Formula  Symmetry  Case  observed  Functional  Calculated band-gap energy [eV]
Ti3HfC4  Cmmm, #65  -  -  revTPSS  0.00
LiCuZnHfS4  P222, #16  -  -  TPSS  1.37
Co2LiSi  Fm-3m, #225  in the Co2FeSi lattice  -  DFT (LDA)  0.00
In2AlGaS4  C2  -  -  PBEsol+D3(BJ)  0.33
TiNi4Sn3  I4/mmm, #139  -  -  AM05  0.00
Sr4Ca2SnGeSe8  C2/m, #12  +2.4% shear deformation between [001] and [010]  -  DFT (LDA)  1.69
Al6P4SbAs  C222, #21  -  -  B3LYP  2.42
KSbF6  R-3, #148  -  -  N12  5.35
Mn2FePd9  P-3m1, #164  -  -  HISS  0.00
KLiMoO4  I-4, #82  -  -  HSE03  5.96
HfTiAg10  I4/mmm, #139  uniaxial strain ∥ [001]: -1%  -  DFT (r2SCAN)  0.00
YAuOS  Cmme, #67  under biaxial strain of +2% in the (001) plane  -  B3LYP  1.70
monoclinic Cu2SiS3  -  under biaxial strain of +3% in the (001) plane, other dimensions fixed  unstrained Cu2SiS3 (Cc): band gap = 2.56 eV (powder)  hybrid DFT (HSE06)  2.36
Au2InPd7Sn2  Cm, #8  at 20 gigapascals  -  v2-sregTM  0.00
Mo3VS8  P-6m2, #187  under biaxial strain of -1.5% in the (0001) plane  -  MS-B86bl  0.00
C20H12F2N4O4  C2/c  +0.5% biaxial strain in the (100) plane  -  RS-DDH  3.68